DFT results

Q: What does DFT-PBEsol give for NaAlPb (P4/nmm)?
A: The V/N is 26.0 Å³/atom.

Q: What does GFN1-xTB (tight binding) give for epsilon-dititanium nitride?
A: The V/N is 12.3 Å³/atom.
As measured, it has a volume of 12.37 Å³/atom (diffraction).

Task: estimate the SevenNet-l3i5 (machine-learned potential) result for Ni9Al2Ge (P4/mmm) (+0.75% biaxial strain in the (100) plane).
Answer: V/N 11.3 Å³/atom

Task: estimate the DFT-PBEsol result for orthorhombic tungsten diphosphide.
Answer: V/N 14.5 Å³/atom
As measured, it has a volume of 14.64 Å³/atom (diffraction).

Task: estimate the DFT-PBEsol result for niobium monophosphide (I4_1md, no. 109) (-1% (001) biaxial strain).
Answer: V/N 15.4 Å³/atom

Task: estimate the DFT (LDA) result for GeO4Si (Cmmm, no. 65).
Answer: V/N 8.5 Å³/atom

Q: What does DFT-PBEsol give for tantalum monocarbide (P-62m, no. 189)?
A: The V/N is 11.9 Å³/atom.
As measured, TaC (Fm-3m) has a volume of 11.04 Å³/atom (diffraction).

Q: What does PBE+D3 give for tetragonal rutile stannic oxide (-1% (001) biaxial strain)?
A: The V/N is 12.5 Å³/atom.
As measured, unstrained SnO2 (P42/mnm) has a volume of 11.91 Å³/atom (diffraction).

Q: What does PET-MAD-S 1.6 (machine-learned potential) give for intermetallic RuNiCu (I4mm, no. 107) (+1.5% axial strain in the [100] direction)?
A: The V/N is 12.0 Å³/atom.

Q: What does MACE-MPA-0 (machine-learned potential) give for intermetallic PtIrAgCu (P3m1, no. 156)?
A: The V/N is 15.0 Å³/atom.

Q: What does vdW-DF2 give for epsilon-titanium dihydride (-1.6% (001) biaxial strain)?
A: The V/N is 7.7 Å³/atom.
When unstrained TiH2 (I4/mmm) is measured, the volume is 7.25 Å³/atom (diffraction).

Q: What does PET-OMAD-S (machine-learned potential) give for CN2Nb3 (Pmmn, no. 59) (-1% (001) biaxial strain)?
A: The V/N is 10.6 Å³/atom.

Q: What does PET-MAD-S 1.6 (machine-learned potential) give for HfTa2NbN4 (hafnium tantalum niobium nitride) (Cmmm, no. 65) (external pressure of 4.5 GPa)?
A: The V/N is 10.7 Å³/atom.

Q: What does DFT (LDA) give for Ge2O8SiSn (Imm2, no. 44) (external pressure of 12 GPa)?
A: The V/N is 9.1 Å³/atom.

Task: estimate the SevenNet-0 (machine-learned potential) result for ZnHgS2 (P-4m2).
Answer: V/N 23.5 Å³/atom

Task: estimate the DFT-PBE result for PbSiGe2 (R3m).
Answer: V/N 27.3 Å³/atom